According to r2SCAN, CNaO3 (R-3c) (remark: doubtful: two programs disagree under PBEsol) has a unit cell dimension c of 17.24 Å.

According to PBEsol, HfNi2Si2 (I4/mmm) (remark: without LO-TO splitting) has an ω_max(Γ) of 520 cm-1.

According to PET-OMAD-S (machine-learned potential), Al2Cs2SSb2 (C2/m) has a Hill shear modulus of 14.16 GPa, a Young's modulus (Voigt–Reuss–Hill average) of 34.96 GPa, an isotropic Poisson ratio (VRH) of 0.235, a longitudinal acoustic velocity (polycrystalline average) of 3.081 km/s, a transverse wave speed cT in a polycrystalline solid of 1.814 km/s and a θD from elastic constants of 186.9 K.

According to WC, FeMnSn2 (Fm-3m) has a net magnetization of 1.1 μB per atom.

At the rVV10 level, epsilon-MoO3 (uniaxial strain ε = -0.75% along [001]) (remark: without LO-TO splitting) shows an ω_max(Γ) of 994 cm-1. In experiments on unstrained MoO3 (orthorhombic alpha, Pnma), the highest zone-centre phonon is 994 cm⁻¹ (powder, micro-Raman).

At the DD-RSH-CAM level, K7O6Ta (R3) shows a calculated direct band gap of 5.354 eV.

At the DD-RSH-CAM level, ZnTiO3 (Cmc21) (+3% uniaxial strain along [010]) shows a calculated direct band gap of 5.113 eV. When unstrained ZnTiO3 (R-3) is measured, the band gap is 3.1 eV.

According to SevenNet-0 (machine-learned potential), Nb2TaV3 (R-3m) has a transverse wave speed cT in a polycrystalline solid of 2.111 km/s and a θD from elastic constants of 281.6 K.

At the HSE06 level, AuCoP (F-43m) shows a D(E) averaged from about 0.2 eV below to about 0.2 eV above EF of 0.357 states/eV per atom, a spin polarization P close to the Fermi level of -7.56 % and a maximum site-projected spin moment of 1.900 μB.

At the GAM level, AsBr6KLi2 (R-3) shows an average ε∞ of 3.579, a long-wavelength refractive index n∞ averaged over polarisation directions of 1.892 and an optical anisotropy Δn (ne − no) of -0.259.

According to PBEsol, KNaO6Ta2 (Fm-3m) has a calculated direct band gap of 2.154 eV.

According to PBEsol, BMg3N3 (P4/mmm) (uniaxial strain ε = +1.2% along [001]) has a lowest ω_opt(Γ) (< 0 if imaginary) of 146.1 cm-1, an isotropic average of the lattice thermal conductivity tensor at room temperature of 15.54 W/m-K, a phonon thermal conductivity perpendicular to the c-axis at room temperature of 17.79 W/m-K and an isotopically pure lattice thermal conductivity κ_pure at room temperature, averaged over x, y and z of 15.98 W/m-K.

At the PBE0 level, Mg2CdZnTe4 (P-4m2) (at 6 GPa) shows a calculated direct band gap of 3.493 eV.

At the HSE06 level, CaNiRh (Imma) (remark: doubtful: it includes the strain energy of another functional's geometry) shows an E_form of -0.3 eV per atom.

At the PBEsol level, Ti4W (I4/m) shows a lowest ω_opt(Γ) (< 0 if imaginary) of 95.85 cm-1.

According to r2SCAN, Sc3SnO (Pm-3m) has a D(E) averaged from about 0.4 eV below to about 0.4 eV above EF of 0.940 states/eV per atom.

According to r2SCAN, scheelite-type O4VY (uniaxial strain ε = +2% along [001]) has an average lateral strain of -0.517 %.

According to r²SCAN+D3(BJ), MoSSe3V (P3m1) (in the unit cell of TaMoSSe3) has a lowest ω_opt(Γ) (< 0 if imaginary) of 23.30 cm-1.

According to PBEsol, BaF6KLa (P3) (remark: doubtful) has an orientationally averaged effective hole mass (harmonic average) of 2.100 mₑ.

At the PET-OMat-S+D3(BJ) (machine-learned potential) level, Hg3SeTe5Zn3 (Pmm2) (remark: without LO-TO splitting) shows an ω_max(Γ) of 190 cm-1.

According to r2SCAN, AlP3 (R-3m) has a cell parameter a of 7.141 Å, a unit cell dimension c of 9.306 Å, a density of 2.907 g/cm^3 and an average distance from each atom to its closest neighbor of 2.274 Å.

At the r2SCAN level, HgPb2SnTe4 (P4mm) shows a density of 7.922 g/cm^3, an average distance from each atom to its closest neighbor of 3.147 Å, a cell parameter a of 4.511 Å, a unit cell dimension c of 12.81 Å and an average Hg-site bond length (6 nearest neighbors) of 3.177 Å.

At the optB88-vdW level, KIrS2 (P-3m1) shows an electron effective mass of 0.45 mₑ.

According to PBEsol, BaO4Pb2Sr (Cmmm) (remark: doubtful: the cell and its end members may not have kept one structure) has a mixing energy relative to Ba3SrO4 and Pb3SrO4 in the Cmmm structure of -35.00 meV/atom.